- AgBe2Au3O8 (space group P21/m, monoclinic): r2SCAN+rVV10 computed E_g 1.11 eV
- (111)-oriented Co15Ga16Sn surface (space group Fm-3m, cubic): r2SCAN γ_surf 1.21 J m-2
- Mn4Sb2O9 (space group P3c1): r2SCAN+U bulk modulus B 159 GPa
- Cs2CaGeCl6 (space group Fm-3m, cubic): r2SCAN E_f -2.04 eV per atom
- wurtzite BeO (space group P63mc): r2SCAN+rVV10 cell volume per atom 6.8 Å³ per atom [experiment: volume 6.90 Å³/atom (diffraction)]
- Ca6Mg2Sb2Te5 (space group R-3m, rhombohedral), neutral Vac_{Te} center, Te-rich: r2SCAN+rVV10 formation enthalpy 4.64 eV
- ordered Ga0.5Al1.5O3 (space group R3, rhombohedral): HSE06 computed E_g (direct) 6.90 eV, computed energy gap including spin-orbit interaction 6.81 eV [experiment: Ga0.5Al1.5O3 (alloy, R-3c): band gap 7.88 eV (film, XPS energy-loss onset)]
- PbSb2O6-type CaSb2O6 (space group P-31m, trigonal): PBE0 computed E_g 5.63 eV [experiment: band gap 3.6 eV (layered structure)]